First-principles data

NaZn₄As₃ (R3̄m) by r2SCAN -> atomic volume 20.2 Å3/atom [lab value: volume 20.61 Å³/atom (200 K, diffraction)]
Ti₂Ni₃ (Cmcm) by AM05 -> calculated bandgap 0.00 eV
TiSiC₂ (P6₃mc) by LDA -> calculated minimum vertical band gap 1.125 eV
Ti₂Cu₃Ni (Cmmm) by BLYP (remark: doubtful: it includes the strain energy of another functional's geometry) -> ΔHf 0.00 eV/atom
NbSnTe₄, free-standing 2D crystal by r2SCAN -> ΔHf -0.18 eV/atom
ZrSe₃ (Cmcm), -3% biaxial strain in the (010) plane by r2SCAN+rVV10 -> electronic density of states near the Fermi level (within about 0.2 eV) 0.061 states/eV per atom
NiGeO₃ (R3̄) by SevenNet-0 (machine-learned potential) -> G_Hill 67.91 GPa, Young's modulus (Voigt–Reuss–Hill average) 180.0 GPa, Poisson's ratio (Voigt–Reuss–Hill average) 0.325, aggregate compressional wave velocity VP 6.625 km s⁻¹, shear sound speed (polycrystalline) 3.372 km s⁻¹, Debye temperature from elastic wave velocities 522.7 K
Cd₂SnGeP₃As (Pc) by OFR2 (remark: doubtful: it includes the strain energy of another functional's geometry) -> ΔHf -0.08 eV/atom
Sc₅Hf₃As₈ (R3̄m) by SevenNet-l3i5 (machine-learned potential) -> elastic tensor component C44 46.27 GPa, Poisson's ratio (Voigt–Reuss–Hill average) 0.302, aggregate compressional wave velocity VP 4.630 km s⁻¹, shear sound speed (polycrystalline) 2.464 km s⁻¹, Debye temperature from elastic wave velocities 300.2 K
tetragonal U₃Si by r2SCAN -> lattice parameter a 5.953 Å, cell parameter along the c axis 8.544 Å, density ρ 16.28 g/cm3, average distance from each atom to its closest neighbor 2.860 Å, shortest Si–X distance (X in the first shell) 2.977 Å, longest Si bond length in the first coordination shell 3.010 Å [lab value: a = 6.029, c = 8.696 Å (tI16), density 15.6 g/cm³]
Ta₅Al (C2/m), at 6 GPa by r2SCAN+SOC -> atomic volume 17.2 Å3/atom
ScGaNb2O8 (P-1), +4.5% biaxial strain in the (010) plane by r2SCAN -> electron effective mass m* 2.57 m0
PbCd₂Se₂Te (P3m1) by PBEsol -> ΔHf -0.42 eV/atom
Pb₂ZnGe₂O₇ (P4̄2₁m) by MACE-MPA-0 (machine-learned potential) (remark: without LO-TO splitting) -> top zone-centre optical mode 793 cm⁻¹
MnMo3Ga4 (P4/mmm) by PET-OMat-S (machine-learned potential) (remark: not the ground state; without LO-TO splitting) -> top zone-centre optical mode 225 cm⁻¹
BiMoN3 (Ama2), +2% uniaxial strain along [100] by r2SCAN -> electron effective mass m* 0.39 m0
NaBiS₂ (R3m), R3m order with 40% unlike pairs by mBEEF -> calculated bandgap 1.69 eV [lab value: NaBiS2 (alloy, Fm-3m): band gap 1.4 eV (nanostructure, optical absorption)]
HfV8Mo2W (P3m1), at 2.5 GPa by optPBE-vdW -> electronic density of states near the Fermi level (within about 0.4 eV) 0.826 states/eV per atom
V₂W₂S₇Te (P3m1) by rev-vdW-DF2 -> magnetization M 0.13 μB/atom
NiAs-type PtSn (P6₃/mmc) by r2SCAN -> bulk modulus B 145 GPa
NO₂ (P2₁/c) by r2SCAN+D3(BJ) -> lattice parameter a 5.830 Å, length of lattice vector b 4.559 Å, cell parameter along the c axis 6.335 Å, density ρ 2.082 g/cm3, average distance from each atom to its closest neighbor 1.196 Å, interaxial angle β in the conventional cell 119.4 degrees [lab value: a = 5.917, b = 4.758 Å (diffraction, on the paper's own axes); NO2 (solid, Im-3): density 1.979 g/cm³ (78 K)]
LiMnO4 (Cmcm) by PET-OMat-S (machine-learned potential) -> atomic volume 13.0 Å3/atom [lab value: volume 12.27 Å³/atom (diffraction)]
MgAg5 (C2/m) by SevenNet-0 (machine-learned potential) -> atomic volume 18.1 Å3/atom
C₂H₆N₄Se₂ (P2₁/c), +1.5% biaxial strain in the (001) plane by LDA -> electron effective mass m* 3.02 m0
PbTiAs₂O₈ (P3̄) by DD-RSH-CAM -> calculated bandgap 5.59 eV
CdMg2ZnS4 (P3m1) by optPBE-vdW -> electron effective mass m* 0.22 m0
Ba₂SbAsO₆ (Cm) by PBEsol -> atomic volume 14.6 Å3/atom
rhombohedral LaAlO₃ by HSE06 -> calculated minimum vertical band gap 5.544 eV [lab value: band gap 5.5 eV (rhombohedral perovskite, single crystal, 300 K, VUV optical absorption)]
Ca₂Au₂Ga₃Al (Cm) by r2SCAN -> atomic volume 19.6 Å3/atom
Ca₂ZnSi (Fm3̄m) by PBEsol -> bulk modulus B 45 GPa
LuFeNS (P4/mmm) by PBEsol (remark: not the ground state) -> electronic density of states near the Fermi level (within about 0.2 eV) 0.908 states/eV per atom, average Fermi velocity 2.791 10⁵ m/s, electron spin polarization in an energy window around EF -66.84 %, G_Hill 76.09 GPa, Young's modulus (Voigt–Reuss–Hill average) 191.2 GPa, elastic tensor component C11 304.0 GPa
B₄NP₂As (P3m1) by SG4 -> bulk modulus B 180 GPa